| Compound | Space group | Case | Theory | Remark | Result | measured |
|---|---|---|---|---|---|---|
| CdZn4Se2Te3 | Cm | Sb substituting for Te (site 1 of 3), 5.56% Sb | hybrid DFT (HSE06) | - | theoretical largest spacing between adjacent energy levels near the Fermi level 1.422 eV; theoretical energy gap between occupied and unoccupied states 0.000 eV | - |
| Y6ScAlN8 | P2/m, No. 10 | neutral Va_{N} (site 4 of 4), 32-atom cell | hybrid DFT (HSE06) | - | theoretical largest spacing between adjacent energy levels near the Fermi level 0.729 eV; theoretical energy gap between occupied and unoccupied states 0.000 eV | - |
| Ga2AlAsSb2 | Pm, No. 6 | In_{Ga} (site 1 of 4), 1 in 8 | HSE12 | - | theoretical largest spacing between adjacent energy levels near the Fermi level 0.788 eV; theoretical energy gap between occupied and unoccupied states 0.788 eV | - |
| LiInPb2O6 | R3, No. 146 | - | DD-r2SCANH | - | theoretical largest spacing between adjacent energy levels near the Fermi level 2.023 eV; theoretical energy gap between occupied and unoccupied states 2.023 eV | - |
| Bi3PS3 | P2_1/m, No. 11 | - | hybrid DFT (HSE06) | - | theoretical largest spacing between adjacent energy levels near the Fermi level 1.069 eV; theoretical energy gap between occupied and unoccupied states 1.069 eV | - |
| W2MoS4Se2 | P-6m2 | Bi substituting for Mo, 1 in 4 | r2SCAN+rVV10 | - | theoretical largest spacing between adjacent energy levels near the Fermi level 0.282 eV; theoretical energy gap between occupied and unoccupied states 0.000 eV | - |
| MgCd2Se2Te | P3m1, No. 156 | - | DFT (r2SCAN) | - | theoretical largest spacing between adjacent energy levels near the Fermi level 0.921 eV; theoretical energy gap between occupied and unoccupied states 0.921 eV | - |
| LiBi4Nb3O14 | C2/c, No. 15 | neutral Va_{Bi} (7-fold site), 44-atom cell | r2SCAN+rVV10 | doubtful | theoretical largest spacing between adjacent energy levels near the Fermi level 1.003 eV | undoped LiBi4Nb3O14 (C2/c): band gap 3.0 eV (UV-visible spectra) |
| Fr2AgSbCl6 | Fm-3m | neutral Cl interstitial, 30-atom cell | DD-RSH-CAM | doubtful | theoretical largest spacing between adjacent energy levels near the Fermi level 2.219 eV | - |
| Na4CoO4 | P-1, No. 2 | neutral Va_{Na} (site 1 of 4), 36-atom cell | hybrid DFT (HSE06) | not the ground state | theoretical largest spacing between adjacent energy levels near the Fermi level 2.063 eV; theoretical energy gap between occupied and unoccupied states 0.000 eV; total spin moment m_s of the cell 19 μ_B; max. atomic spin moment m_s 3.194 μ_B | - |
| CdZn3STe3 | Pm, No. 6 | neutral S_{Te} (site 1 of 3), 32-atom cell | DFT (r2SCAN) | - | theoretical largest spacing between adjacent energy levels near the Fermi level 1.244 eV; theoretical energy gap between occupied and unoccupied states 1.244 eV | - |
| beta-Al2TiO5 | Cmcm | In substituting for Al, 1 in 12 | PBE0 | - | theoretical largest spacing between adjacent energy levels near the Fermi level 5.600 eV; theoretical energy gap between occupied and unoccupied states 5.600 eV | - |